DFT results

Within r²SCAN, Sr substituting for Ba in BaSn5 (space group P6/mmm) (16.7% Sr) (remark: doubtful) is found to have a density of electronic states g(E) within roughly 0.4 eV on either side of the Fermi level of 0.447 states/eV per atom.
A (110) slab of α-MoSi$_{2}$ (film 11.3 angstroms in thickness) was studied in vdW-DF-C09, where its specific surface energy equals 2.7 J/m^2.
Within r2SCAN+D3(BJ), an ultrathin sheet of CuSnO$_{2}$ (space group P4mm) (number of layers: 1) (remark: doubtful) is found to have a density of electronic states g(E) within roughly 0.2 eV on either side of the Fermi level of 0.230 states/eV per atom.
Within HSE, a (11$\bar{2}$0) slab of GaAlPSb (space group P3m1) (film 6.2 angstroms in thickness) is found to have an electron affinity χ of 4.4 eV.
Sb substituting for Ge in Cs2GeCS (space group P-6m2) (1 in 7) was studied in GGA-PBEsol, where its density of electronic states g(E) within roughly 0.4 eV on either side of the Fermi level equals 0.441 states/eV per atom.
Within GGA-PBE, Li4ZnCd3P4 (space group P-43m) is found to have a birefringence (n$_{e}$ − n$_{o}$) of 0.000.
Within GGA-PBEsol, Ga$_{3}$B$_{3}$As$_{5}$N (space group P31m) is found to have an electron band mass of 0.36 m0.
A (100) slab of WP$_{2}$ (space group C2/m) (film 3.7 angstroms in thickness) was studied in AM05 (remark: doubtful: it includes the strain energy of another functional's geometry), where its specific surface energy equals 1.8 J/m^2.
The (11-20) surface of TiO2 (space group P6222) (9.5 Å film) was studied in MACE-MPA-0+D3(BJ) (machine-learned potential), where its specific surface energy equals 0.7 J/m^2. In experiments on TiO2 (rutile, P42/mnm), the mean surface energy is 2.2 J/m² (surface enthalpy).
Within r²SCAN, cubic BAs (space group F$\bar{4}$3m) is found to have a bulk elastic modulus of 142 GPa. Experimentally, it has a bulk modulus of 148 GPa (zinc blende).
A sheet of Si3GeC2O4 (space group C2) (2 layers) was studied in r2SCAN+D3(BJ) (remark: doubtful), where its ionization potential (IP) equals 6.3 eV.
Within MEAM (force field), the (11-20) surface of 9R Li (space group R-3m) (6.1 Å film) is found to have a specific surface energy of 0.4 J/m^2.
Within GGA-PBEsol, In incorporated on the Sn sublattice ($\mathrm{In_{Sn}}$) in SnSi$_{3}$C$_{2}$Ge$_{2}$ (space group P3m1) (substituted fraction x = 1/4) (remark: doubtful) is found to have a density of electronic states g(E) within roughly 0.4 eV on either side of the Fermi level of 0.113 states/eV per atom.
Within GGA-PBEsol, HfSiO$_{4}$ (space group Cmmm) is found to have an a-axis length of 6.329 Å, a unit-cell parameter b of 6.501 Å and a unit-cell edge length c of 2.945 Å.
Within GGA-PBE, Pb incorporated on the Cu sublattice ($\mathrm{Pb_{Cu}}$) in chalcopyrite CuInSe$_{2}$ (space group I$\bar{4}$2d) (25% Pb-doped) is found to have a calculated HOMO-LUMO gap of 0.000 eV.
Hf$_{2}$Ta$_{3}$ (space group C2/m) was studied in LDA, where its a-axis length equals 13.83 Å, its unit-cell parameter b equals 4.629 Å, its unit-cell edge length c equals 2.904 Å, its crystal density equals 16.11 g/cm³, its ⟨d$_{NN}$⟩ equals 2.817 Å and its lattice angle β of the conventional cell equals 94.14 °.
Within r2SCAN+D3(BJ), an ultrathin sheet of Hf$_{3}$TiS$_{8}$ (space group P2/m) (number of layers: 1) is found to have an energy of cleavage of 0.3 J/m^2.
A (100) slab of SrZnNF (space group P4/nmm) (film 3.7 angstroms in thickness) was studied in GGA-PBEsol, where its ionization potential (IP) equals 3.1 eV.
Bi incorporated on the Sn sublattice ($\mathrm{Bi_{Sn}}$) in Cu$_{2}$FeSnS$_{4}$ (space group Fmm2) (substituted fraction x = 1/4) was studied in r²SCAN (remark: doubtful: it includes the strain energy of another functional's geometry), where its substitution energy E$_{sub}$ equals 1.0 eV.
Within PBE0@PBE, a (110) slab of Cs$_{2}$GeF$_{6}$ (space group Fm$\bar{3}$m) (film 9.7 angstroms in thickness) is found to have a calculated smallest valence-to-conduction band gap at the same k-point of 8.863 eV.
Within GGA-PBE, the (110) surface of bcc Fe (space group Im-3m) (12.0 Å film) is found to have a density of electronic states g(E) within roughly 0.2 eV on either side of the Fermi level of 1.087 states/eV per atom, a spin polarization around the Fermi energy of 19.07 % and a largest atomic spin magnetic moment of 2.545 μB.
Within r2SCAN+rVV10, Bi incorporated on the Mo sublattice (Bi_{Mo}) (next to 6 Te) in Mo2SSeTe2 (space group No. 156) (1 in every 8 substituted) is found to have a substitution energy E$_{sub}$ of 4.2 eV.
A sheet of CdCl2-type CoCl2 (space group R-3m) (2 layers) was studied in r2SCAN+rVV10, where its largest atomic spin magnetic moment equals 2.625 μB.
Within r²SCAN, SnGe (space group P6$_{3}$mc) is found to have a second-order elastic constant C$_{33}$ of 125.2 GPa, a second-order elastic constant C$_{44}$ of 29.19 GPa, a ν$_{H}$ of 0.231, an aggregate compressional wave velocity V$_{P}$ of 4.310 km/s, a transverse elastic wave velocity in the polycrystal of 2.548 km/s and a Debye temperature from elastic constants of 274.4 K.